## Al3Ga2Sb2As3 in Cm, +0.5% biaxial strain in the (001) plane
PET-OMAD-S (machine-learned potential) results
volume: 25.2 Å^3/atom

## SrTlB$_2$O$_6$ in R$\bar{3}$
GGA-PBEsol results
volume: 12.9 Å^3/atom

## ScAu3Al2 in P4/mmm
OFR2 results
volume: 16.9 Å^3/atom

## Y$_2$NiCu in Amm2
GGA-PBEsol results
volume: 20.0 Å^3/atom

## Ba$_4$N$_2$HBr in R$\bar{3}$m
PET-OMat-S (machine-learned potential) results
volume: 27.5 Å^3/atom

## ordered Hf$_{0.5}$Zr$_{0.5}$C in P4/mmm
LDA results
volume: 12.2 Å^3/atom

## ZrGaAl$_2$ in Fmmm
MS-PBEl results
volume: 17.6 Å^3/atom

## W$_2$Rh in Fd$\bar{3}$m
r²SCAN results
volume: 16.1 Å^3/atom

## MgLaNi$_2$Ga$_2$ in P$\bar{3}$m1
GGA-PBEsol results
volume: 17.6 Å^3/atom

## MgAg$_3$ in I4/mmm
LDA results
volume: 16.3 Å^3/atom
expt.: MgAg3 (Pm-3m): volume = 17.34 Å³/atom (diffraction)

## Hf$_4$AsPTe$_4$ in C2/m
BEEF-vdW results
volume: 26.3 Å^3/atom

## Ta$_6$CN$_5$ in P$\bar{6}$m2
GGA-PBEsol results
volume: 10.7 Å^3/atom